Simulation summary

Compound	Space group	System	Method	Atomic volume [Å3/atom]	experiment
Al₂Cr₂V₃C₃	No. 166	-	DFT-r2SCAN	11.3	-
MnBiSe₂Br	No. 62	-	r2SCAN+rVV10	25.5	-
Sn₂PdBaSb	No. 107	-	DFT-r2SCAN	27.6	-
K₃SbS₃	No. 173	-	DFT-PBE	35.1	-
ZrCoF₆	No. 2	-	r2SCAN+U	14.9	ZrCoF6 (R-3): volume = 15.07 Å³/atom (diffraction)
BeCrTiB₂	No. 136	non-spin-polarized	DFT-r2SCAN	9.1	-
LaAgCd2Te4	P3m1	-	r2SCAN+rVV10	34.2	-
Cs3CuAu2Sb2	C2/m	-	DFT-r2SCAN	36.6	-
Fr2Se2	P-62m	-	r2SCAN+rVV10	45.3	-
BaAgSb	P63/mmc	-	DFT-PBE	32.2	volume = 30.99 Å³/atom (diffraction)
Rh₂TiSc	No. 225	-	DFT-r2SCAN	15.6	-
Fe₃Mn₂CoO₈	No. 2	-	DFT-r2SCAN	10.5	-
Al₂PbO₄	No. 8	-	DFT-PBE	15.6	Al2PbO4 (P1): volume = 14.14 Å³/atom (diffraction)
FeIr	P4/nmm	-	DFT-r2SCAN	13.2	-
TiAgCl₆	No. 4	-	r2SCAN+U	32.9	-
Sr2MnWO6	P21/c	-	r2SCAN+U	13.0	volume = 12.92 Å³/atom (diffraction)
VTiO₃	No. 62	-	DFT-PBE	8.9	-
La₆Na₅O₆Br₁₃	No. 3	non-spin-polarized	DFT-r2SCAN	25.0	-
Lu2O2S	P63/mmc	-	DFT-r2SCAN	15.4	-
ZrCuF₆	No. 87	-	r2SCAN+rVV10	15.4	-
La(SeO4)Br	Pc	-	DFT-r2SCAN	16.2	-
HfFeF₆	No. 2	-	r2SCAN+U	15.2	-
Na4FeOF4	P21/m	-	r2SCAN+U	11.9	-
Ni₂CdF₉	No. 1	-	r2SCAN+U	11.8	-